Computed values

vdW-DF2 run on layered perovskite TiSr2O4 finished: E_f = -3.41 eV/atom [observed: formation enthalpy = -2288 kJ/mol, or -3.387 eV/atom (298 K, Kubaschewski's thermochemical tables)]